Computed values

ReS₄W (#6), 2D sheet, 1 layer; MS2; DOS within ~0.2 eV of E_F: 0.477 states/eV per atom
SiSnTe (#129); LDA (VWN); DOS within ~0.2 eV of E_F: 0.474 states/eV per atom
NiCuAl2 (P4/mmm); DFT-PBEsol; DOS within ~0.2 eV of E_F: 0.235 states/eV per atom
Ge₂PdPt (#31); DFT-PBE; DOS within ~0.2 eV of E_F: 0.253 states/eV per atom
S₃SeSnV (#8), 2D sheet, 1 layer; PBE+D3(BJ); DOS within ~0.2 eV of E_F: 0.483 states/eV per atom; spin polarization near the Fermi level: 55.55 %; maximum local spin moment: 0.915 Bohr magnetons
lithium cobalt dioxide (LiCoO₂) (#123), (1 1 0) slab, 8.3 Å film; WC; DOS within ~0.2 eV of E_F: 0.502 states/eV per atom; spin polarization near the Fermi level: -50.23 %; maximum local spin moment: 2.209 Bohr magnetons
GaTi₂ (#194), (10-10) slab, 15.5 Å film; rVV10; DOS within ~0.2 eV of E_F: 1.415 states/eV per atom
BaFe2S4 (I4/m); DFT-PBE; DOS within ~0.2 eV of E_F: 0.625 states/eV per atom
ordered Ta₀.₅Nb₀.₅C (#123), (1 1 0) slab, 6.7 Å film; DFT-PBE; DOS within ~0.2 eV of E_F: 0.380 states/eV per atom
IrRu, (110)-oriented film, about 8 Å thick ({100} on the underlying cubic axes), with Ag for the outermost Ir; DFT (LDA); DOS within ~0.2 eV of E_F: 1.223 states/eV per atom
MgSn (#59), (1 0 0) slab, 7.1 Å film; DFT (LDA); DOS within ~0.2 eV of E_F: 0.404 states/eV per atom
N₂TaW (#187), (11-20) slab, 4.3 Å film; DFT (r2SCAN); DOS within ~0.2 eV of E_F: 0.687 states/eV per atom
C₂TaZr (#166), (10-10) slab, 3.7 Å film; DFT-PBEsol; DOS within ~0.2 eV of E_F: 0.354 states/eV per atom
C₃GeSi₃Sn (#156); DFT-PBE; DOS within ~0.2 eV of E_F: 0.162 states/eV per atom
Mo₂Ta₂W (#69), (0 1 0) slab, 6.9 Å film; DFT (r2SCAN); DOS within ~0.2 eV of E_F: 0.941 states/eV per atom
HfSe₄V (#10); PBE+D3(BJ); DOS within ~0.2 eV of E_F: 0.452 states/eV per atom; spin polarization near the Fermi level: 71.46 %; maximum local spin moment: 1.200 Bohr magnetons
B₂La₃N₃Ni₂ (#139); DFT-PBEsol; DOS within ~0.2 eV of E_F: 0.379 states/eV per atom
B31 manganese monophosphide; DFT-PBE; DOS within ~0.2 eV of E_F: 0.519 states/eV per atom; spin polarization near the Fermi level: -49.68 %; maximum local spin moment: 1.434 Bohr magnetons; vs experimental value: ordered moment = 1.29 μB (for Mn, roughly, in the ferromagnetic phase)
MoN₂Zr (#187), (11-20) slab, 6.0 Å film; DFT (LDA); DOS within ~0.2 eV of E_F: 0.887 states/eV per atom
PdNiGeSi (P21/m); DFT (LDA); DOS within ~0.2 eV of E_F: 0.363 states/eV per atom
metallic silver (Ag), (0001)-oriented film, about 14 Å thick, with Rh for the outermost Ag; DFT-PBE; DOS within ~0.2 eV of E_F: 1.027 states/eV per atom; spin polarization near the Fermi level: -47.79 %
AgZr₂, (001)-oriented film, about 12 Å thick, with Hf for the outermost Zr; WC; DOS within ~0.2 eV of E_F: 1.461 states/eV per atom
Ti2HfCN2 (Imm2), (010) surface, 4.3 Å film; DFT (r2SCAN); DOS within ~0.2 eV of E_F: 0.451 states/eV per atom
ordered Sn₀.₂Ge₀.₈ (#12); DFT (r2SCAN) (remark: doubtful); DOS within ~0.2 eV of E_F: 0.022 states/eV per atom